Computed values

Q: What does PBE0 give for rhombohedral Ca3SiO5 in R3m (remark: without LO-TO splitting)?
A: The highest phonon wavenumber at q = 0 (without LO–TO splitting) is 977 cm-1.

Task: estimate the PBEsol+U result for MnTa2O6 in P42/mnm (remark: without LO-TO splitting).
Answer: highest phonon wavenumber at q = 0 (without LO–TO splitting) 869 cm-1

Q: What does HSE06 hybrid DFT give for Sr2TiTa2MoO12 in P3 (remark: without LO-TO splitting)?
A: The highest phonon wavenumber at q = 0 (without LO–TO splitting) is 847 cm-1.

Q: What does r2SCANh give for wurtzite SiC (remark: without LO-TO splitting)?
A: The highest phonon wavenumber at q = 0 (without LO–TO splitting) is 858 cm-1.
Experimentally, SiC (3C (zinc blende), F-43m) has a highest zone-centre phonon of 797.5 cm⁻¹ (292 K, FTIR reflectance).